Computed values

crystal  symmetry  case  functional  remark  result  experiment
Ga6ScAlO12  R-3  -  DFT (r2SCAN)  -  crystal density 5.652 g/cm^3; nearest-neighbor distance averaged over all atoms 1.901 Å; unit cell dimension a 8.467 Å; cell parameter along the c axis 9.686 Å; average distance from Sc to its 6 nearest neighbors 2.068 Å; average distance from Al to its 6 nearest neighbors 1.892 Å  -
Ba2SrHf3O9  P-3m1  -  DFT (PBEsol)  -  B0 170 GPa  -
HfTiMoCo  P4mm  -  MACE-MPA-0 (machine-learned potential)  -  elastic tensor component C44 44.58 GPa; Poisson's ratio (Voigt–Reuss–Hill average) 0.344; longitudinal wave speed cL in a polycrystal 4.807 km s⁻¹; polycrystalline transverse sound velocity 2.347 km s⁻¹; ΘD (elastic) 312.3 K  -
Ba2CuAuO4  P4/mmm  -3% biaxial strain in (100), no Poisson relaxation  DFT (r2SCAN)  -  wavenumber of the lowest-lying optical phonon at the Brillouin zone centre (negative if imaginary) 75.32 cm⁻¹  -
Ta4Mo  P-1  -  DFT (r2SCAN)  -  unit cell dimension a 3.245 Å; lattice parameter b 5.440 Å; cell parameter along the c axis 5.441 Å; crystal density 15.54 g/cm^3; nearest-neighbor distance averaged over all atoms 2.766 Å; average distance from Mo to its 8 nearest neighbors 2.767 Å  -
PdAl2  Fm-3m  shear strain of +6.75% between the [110] and [001] directions  PET-MAD-S 1.6 (machine-learned potential)  -  total energy per atom referenced to zero strain 7.500 meV atom⁻¹; τ_shear 2.264 GPa  -
discandium carbide  Fd-3m  -  DFT (PBEsol)  -  average DOS within approximately ±0.4 eV of the Fermi level 0.799 states/eV per atom; polycrystalline shear modulus in the Voigt-Reuss-Hill approximation 51.21 GPa; Hill-averaged Young's modulus 128.3 GPa; elastic tensor component C11 134.4 GPa; elastic tensor component C12 62.54 GPa; elastic tensor component C44 64.92 GPa  -
AuAlSe2  R-3m  with the lattice vectors of AuAlS2  DFT (PBEsol)  -  wavenumber of the lowest-lying optical phonon at the Brillouin zone centre (negative if imaginary) 29.36 cm⁻¹; mean electronic dielectric constant ε∞ 9.426; direction-averaged n(0) 3.070; optical anisotropy Δn (ne − no) 0.368  -
Y3Ag4InTe8  C2/m  -  hybrid DFT (HSE06)  -  calculated lowest direct band-gap energy E_dir 0.410 eV  -
InGa3Al4N8  P3m1  -  DFT (r2SCAN)  -  wavenumber of the lowest-lying optical phonon at the Brillouin zone centre (negative if imaginary) 59.24 cm⁻¹; Tr(κL)/3 at room temperature 98.38 W/(m K); lattice thermal conductivity perpendicular to the c axis at room temperature 126.6 W/(m K); lattice contribution to the c-axis thermal conductivity at room temperature 41.99 W/(m K); orientation-averaged phonon thermal conductivity at room temperature for isotopically pure material 102.8 W/(m K)  -
La8AgAuAl2  I4/mmm  shear strain of +3% between the [100] and [001] directions  DFT (r2SCAN)  without LO-TO splitting  top zone-centre optical mode 220 cm⁻¹  -
fluorite-type strontium bromide  -  -  PET-OMAD-S (machine-learned potential)  -  Tr(κL)/3 at room temperature 1.336 W/(m K); orientation-averaged phonon thermal conductivity at room temperature for isotopically pure material 1.338 W/(m K)  -
Ti2ZrVGe2  P-4m2  -1.5% biaxial strain in (001), no Poisson relaxation  DFT (r2SCAN)  -  wavenumber of the lowest-lying optical phonon at the Brillouin zone centre (negative if imaginary) 114.9 cm⁻¹  -
BaNiRhGe2  I-4m2  -  SevenNet-l3i5 (machine-learned potential)  doubtful: it relaxed to a cell whose proportions differ from the given one's by over 8%  formation energy per atom -0.6 eV per atom  -
TiPd2Sb  P4/mmm  -  DFT (PBEsol)  -  resistivity ρ at 300 K 27 μΩ·cm  -
MgZnO2  P3m1  -  rigid-ion Morse (force field)  -  average volume per atom 12 Å³ per atom  -
MgCuP  F-43m  -  DFT (PBEsol)  doubtful  static relative permittivity 18  -
Na2Rh  Fm-3m  at 4 gigapascals  DFT (LDA)  -  magnetic moment per atom 0.0 μB/atom  -
Cd6TeS5  Cm  -  B1WC  -  calculated lowest direct band-gap energy E_dir 1.530 eV  -
CsYCdCl6  P312  -  PBE0-1/3  -  calculated band gap 7.1 eV  -
BaSrSeSO8  P3m1  (10-10) biaxial strain, ε = +1%  DFT (r2SCAN)  -  total energy per atom referenced to zero strain 0.704 meV atom⁻¹; average in-plane normal stress (+ tensile, − compressive) 0.653 GPa  -
Ta2NbN3  P-62c  -  DFT (PBEsol)  -  wavenumber of the lowest-lying optical phonon at the Brillouin zone centre (negative if imaginary) 151.6 cm⁻¹  -
Li4Zr2Se3S3  Cm  -  vdW-DF-cx  doubtful: it includes the strain energy of another functional's geometry  formation energy per atom -1.4 eV per atom  -
TiSiC2  P-4m2  -  DFT (PBEsol)  -  electron band mass 0.50 m0  -
RhCdIn  Imma  -  MACE-MPA-0 (machine-learned potential)  -  polycrystalline shear modulus in the Voigt-Reuss-Hill approximation 41.30 GPa; Hill-averaged Young's modulus 105.2 GPa; maximum zone-centre vibrational frequency of the computational cell 208.5 cm⁻¹; alloy formation enthalpy from the I4/mcm parent compounds RhIn2 and RhCd2 -27.69 meV atom⁻¹; Poisson's ratio (Voigt–Reuss–Hill average) 0.274; longitudinal wave speed cL in a polycrystal 3.971 km s⁻¹  -
Al4NAs2P  I-4  -  vdW-DF3-opt2  -  formation energy per atom -0.7 eV per atom  -
InGaB2N4  I-42m  -  DFT (r2SCAN)  -  average volume per atom 9 Å³ per atom  -
hcp aluminum  -  [0001] axis strained uniaxially by -0.8%  EAM (force field)  -  total energy per atom referenced to zero strain 0.151 meV atom⁻¹; longitudinal stress in uniaxial tension (+) or compression (−) -0.349 GPa  -
cubic perovskite calcium tin oxide  Pm-3m  -  hybrid DFT (HSE06)  -  average volume per atom 13 Å³ per atom  volume 10.97 Å³/atom (diffraction)
PbInN  P4/nmm  -  r²SCAN+rVV10  -  calculated band gap 0.0 eV  -
PtNi5  P4/mmm  -  DFT (r2SCAN)  -  formation energy per atom 0.0 eV per atom  -
AuInSn  F-43m  -  LAK  -  average DOS within approximately ±0.2 eV of the Fermi level 0.329 states/eV per atom; average Fermi velocity 11.11 10⁵ m/s  -